With DFT (LDA), we obtain for MoSSe (P-6m2) an atomic volume of 18.2 Å3/atom.
With DFT-PBEsol, we obtain for Lu2S3 (R-3c) (+1% uniaxial strain along [11-20]) an atomic volume of 23.2 Å3/atom.
Calculations on Bi6TeSe5 (P3m1, No. 156) (-1% biaxial strain in the (0001) plane) with PBE+D3(BJ) yield an atomic volume of 29.6 Å3/atom.
Calculations on Sn5S7Se3 (P3m1, No. 156) (P3m1 order with 10% unlike pairs) with PET-MAD-S 1.6+D3(BJ) (machine-learned potential) yield an atomic volume of 23.8 Å3/atom.
With PBE+D3(BJ), we obtain for wurtzite BP (P63mc, No. 186) an atomic volume of 11.4 Å3/atom. Measurements on BP (F-43m) find a volume of 11.68 Å³/atom (diffraction).
Calculations on AlIn2P2Sb (Imm2, No. 44) with DFT-PBEsol yield an atomic volume of 26.4 Å3/atom.
Calculations on PbSbAsO6 (P312, No. 149) (-2.4% biaxial strain in the (0001) plane) with PET-OMAD-S (machine-learned potential) yield an atomic volume of 13.5 Å3/atom.
Calculations on orthorhombic ZnGeN2 (Pna21) with DFT-PBEsol yield an atomic volume of 11.3 Å3/atom. In experiments on it, the volume is 11.40 Å³/atom (diffraction).
Calculations on PbZnTi4C2 (P-6m2, No. 187) with vdW-DF2 yield an atomic volume of 15.9 Å3/atom.
With DFT-PBEsol, we obtain for Cu2TiSc (Pmm2, No. 25) an atomic volume of 15.1 Å3/atom.
With PET-OMAD-S (machine-learned potential), we obtain for PbCsClI2 (Pmmm, No. 47) an atomic volume of 42.1 Å3/atom.
With DFT (r2SCAN), we obtain for Hf2ZrMoN4 (P4mm) an atomic volume of 11.4 Å3/atom.
Calculations on In2CuAgS4 (I-4, No. 82) with PBE+D3 yield an atomic volume of 22.7 Å3/atom.
With DFT (r2SCAN), we obtain for CdMgS2 (P3m1, No. 156) (+1% uniaxial strain along [1-100]) an atomic volume of 24.1 Å3/atom.
With PET-OMat-S (machine-learned potential), we obtain for Sn3Y (Fm-3m, No. 225) (at 3 GPa) an atomic volume of 26.6 Å3/atom.
With DFT-PBE, we obtain for Ru2WTi (P4/mmm, No. 123) an atomic volume of 14.8 Å3/atom.
With DFT (r2SCAN), we obtain for fcc Au an atomic volume of 17.6 Å3/atom. Experimentally, it has a volume of 16.96 Å³/atom (diffraction).
Calculations on Pd4Y3 (R-3, No. 148) with DFT-PBEsol yield an atomic volume of 19.9 Å3/atom.
Calculations on beta′-AgMg with DFT (LDA) yield an atomic volume of 16.9 Å3/atom. As measured, AgMg (Pm-3m) has a volume of 17.64 Å³/atom (diffraction).
With DFT (r2SCAN), we obtain for ZrHfO4 (R-3m, No. 166) (at 4.5 GPa) an atomic volume of 10.6 Å3/atom.
Calculations on Al2GaCoO6 (R3, No. 146) with PBE+U yield an atomic volume of 9.1 Å3/atom.
Calculations on HgAgNaO2 (I4mm, No. 107) with MACE-MPA-0 (machine-learned potential) yield an atomic volume of 16.5 Å3/atom.
With PET-OMat-S (machine-learned potential), we obtain for RuPdSi (P-62m, No. 189) an atomic volume of 14.2 Å3/atom.
Calculations on NiCoGeSi (P4mm, No. 99) (+3% biaxial strain in the (100) plane) with DFT-PBEsol yield an atomic volume of 12.0 Å3/atom.
Calculations on ScGa3O6 (R32, No. 155) with GFN1-xTB (tight binding) yield an atomic volume of 10.1 Å3/atom.
Calculations on Ti2Ru2CN (I-4m2) with PET-OMat-S (machine-learned potential) yield an atomic volume of 11.9 Å3/atom.
With MEAM (force field), we obtain for L12 Fe3Pt (Pm-3m) (+1.2% biaxial strain in the (001) plane) an atomic volume of 12.7 Å3/atom. When unstrained Fe3Pt (Pm-3m) is measured, the volume is 12.97 Å³/atom (diffraction).
Calculations on Ge5Si3 (R3m, No. 160) (+0.75% uniaxial strain along [0001]) with Tersoff (force field) yield an atomic volume of 21.7 Å3/atom.
With DFT-PBE, we obtain for Al9Ni2Sr (P6/mmm, No. 191) an atomic volume of 17.8 Å3/atom.
Calculations on CuNaAs (P63/mmc, No. 194) with PET-MAD-S 1.6 (machine-learned potential) yield an atomic volume of 20.5 Å3/atom.
With DFT-PBEsol, we obtain for La2MgSiO6 (P4/mmm, No. 123) an atomic volume of 10.9 Å3/atom.
With DFT (LDA), we obtain for InBNP (P-6m2) an atomic volume of 16.7 Å3/atom.